As2PbSe2Te2 (R-3m, rhombohedral), 2D form, 2L by rVV10 -> hole mass (harmonic mean over directions) 0.390 m_e
trilithium nitride(10-10) (P6/mmm, hexagonal), 9.4 Å thick film by PBE -> electron affinity 1.90 eV
Sn2GeCSi8 (Cm) by PBE (remark: doubtful: it includes the strain energy of another functional's geometry) -> energy of mixing from SnGeSi4 and SnCSi4 in the Cm structure 26.53 meV/atom
LiO2Sb (P4mm, tetragonal) by r2SCAN -> computed smallest direct gap 1.976 eV
zincblende magnesium selenide (F-43m, cubic), I_Se, doped with 12.5% iodine by r2SCAN -> lattice constant a 6.026 Å, mean distance from the doped site to its 4 nearest neighbours 3.097 Å, change in volume per atom 4.484 %
YAlO3 (R-3c), (11-20) surface, 5.3 Å film by PBE0@PBE -> electron affinity 1.64 eV
ordered Ga0.5Al0.5 (R-3m, rhombohedral) by PBE (remark: doubtful) -> density of states within about 0.4 eV of the Fermi level 0.387 states/eV per atom
Nb2P3Ta (P-6m2, hexagonal), neutral V_P (next to 6 Nb), 24-atom cell, chemical potentials of the pure elements by PET-OMat-S (machine-learned potential) -> formation energy 4.18 eV
anatase TiO2 (I41/amd), (110) surface, 6.6 Å film by r2SCAN+rVV10 -> ionization energy 6.76 eV; vs experimental value: TiO2 (anatase, I41/amd): ionisation energy 7.3 eV (valence band maximum relative to vacuum)
SnGeSiN4 (Pm), C substituting for N (site 8 of 8), 12.5% C by PBEsol -> net spin moment of the cell 1 μB, largest spin moment on one atom 0.401 μB
ZrO2 (Pca21), (100) surface, 10.6 Å film by HSE06@PBE -> ionization energy 8.32 eV
FeNiS4 (P2/m) by LDA -> formation energy -0.66 eV per atom
platinum(IV) sulfide (P-3m1, trigonal), 2D form, 2L by PBE+D3(BJ) -> cleavage energy 0.61 J/m²
cubic perovskite strontium titanium oxide by r2SCAN -> electron effective mass 0.60 electron masses; vs experimental value: electron mass 1.5 mₑ (a cyclotron mass, at a low temperature, by quantum oscillations, on electron-doped single crystals)
Bi5Pb3SbTe12, 2D form by PBE -> electron affinity 4.42 eV
HfZrSi2O8 (I-4m2) by RPBE -> computed band gap 4.75 eV
As2Ga3InPSb (Pmm2, orthorhombic) by PBEsol -> shear modulus (Hill average) 36.71 GPa, Young's modulus (Hill average) 92.38 GPa, highest zone-centre vibration of the computed cell 347.1 cm⁻¹, energy of mixing from In4PAs2Sb and Ga4PAs2Sb in the Pmm2 structure 0.564 meV/atom, Poisson's ratio (Hill average) 0.258, Vickers hardness (empirical estimate) 5.544 GPa
ordered Ge2.5Si0.5N4 (Pm, monoclinic), neutral Cu_i, 28-atom cell, chemical potentials of the pure elements by PBEsol -> formation energy 3.00 eV
YIn2AlO6 (R3) by SevenNet-0 (machine-learned potential) -> elastic constant C44 64.35 GPa, highest zone-centre vibration of the computed cell 601.9 cm⁻¹, energy of mixing from Y3AlO6 and In3AlO6 in the R3 structure 7.736 meV/atom, Poisson's ratio (Hill average) 0.323, longitudinal speed of sound in a polycrystal 6.469 km/s, transverse speed of sound in a polycrystal 3.305 km/s
Ga5Al3N3As5 (P3m1) by SevenNet-0 (machine-learned potential) -> formation energy -0.26 eV per atom
AlBNAs (P1), neutral Al vacancy, 36-atom cell by r2SCAN -> density of states within about 0.4 eV of the Fermi level 0.138 states/eV per atom
3R-NbS2 (R3m), sheet, 2 layers by r2SCAN+rVV10 -> work function 6.27 eV
AlAsGaSb(11-20) (P3m1, trigonal), 4.2 Å thick film by LDA -> ionization energy 5.60 eV
HfO6SnZn2 (R3, rhombohedral), Au_Zn (site 2 of 2), doped with 12.5% gold by PBEsol -> computed gap between filled and empty levels 0.000 eV
As3Sn4(10-11) (R-3m, rhombohedral), 3.6 Å thick film by PBE (remark: doubtful) -> density of states within about 0.2 eV of the Fermi level 0.359 states/eV per atom
silicon dioxide(010) (Cc, monoclinic), 4.4 Å thick film by PBE -> surface energy 0.55 J/m²; vs experimental value: SiO2 (phase not stated): mean surface energy 0.307 J/m² (silica)
GeSe2, Zr substituting for Ge in a sheet, 1 in 12 by PBE -> computed gap between filled and empty levels 0.000 eV
LaAg2 (Imma) by PBEsol -> density of states within about 0.4 eV of the Fermi level 0.783 states/eV per atom
N5Sc3Y2 (Immm, orthorhombic), Si_N (next to 4 Sc and 2 Y), 1 of 15 replaced by r2SCAN -> net spin moment of the cell 1.042 μB, largest spin moment on one atom 0.207 μB
BiGaTa2Se8 (P2), sheet, 2 layers by PBE -> ionization energy 5.41 eV
HfSi4TaTi2 (Pmmm, orthorhombic) by PBEsol -> lattice constant a 3.629 Å, lattice constant b 4.435 Å, lattice constant c 7.569 Å, density 7.736 g/cm³, mean distance to the nearest neighbour 2.608 Å, mean distance from Hf to its 12 nearest neighbours 2.818 Å
ScBiO3 (R3c), Pb substituting for Sc, 1 in 6 by LAK -> net spin moment of the cell 1 μB, largest spin moment on one atom 0.231 μB